According to GW (G0W0@PBE), ZnO (F-43m) (+1.6% uniaxial strain along [111], other dimensions held) has a calculated band gap of 1.6 eV. In experiments on unstrained ZnO (zinc blende, F-43m), the band gap is 3.27 eV.
At the WC level, an ultrathin sheet of SnSc₂Te₄ shows a calculated band gap of 0.5 eV.
According to HSE06@PBE, magnesium silicon nitride (R3m, no. 160) (+1.5% equibiaxial strain in (0001)) has a calculated band gap of 2.7 eV. In the lab, unstrained MgSiN2 (wurtzite-type superstructure, orthorhombic, Pna21) shows a band gap of 5.6 eV (powder, X-ray absorption and emission spectroscopy).
At the PBE level, ordered Mg₀.₅Cd₀.₂₅Zn₀.₂₅O (P4/mmm, no. 123) shows a calculated band gap of 0.3 eV.
According to HSE06, PbAl₂HfO₆ (R32, no. 155) has a calculated band gap of 3.5 eV.
According to PBEsol, Mg₂TiSiO₆ (R3, no. 146) has a calculated band gap of 3.5 eV.
At the LAK level, ordered Cd₀.₇₅Zn₀.₂₅S (P4̄3m, no. 215) shows a calculated band gap of 2.2 eV.
At the HSE06@PBE level, ordered KTa₀.₅Nb₀.₅O₃ (Fm3̄m, no. 225) shows a calculated band gap of 3.7 eV. Measurements on KTa0.5Nb0.5O3 (alloy) find a band gap of 3.6 eV.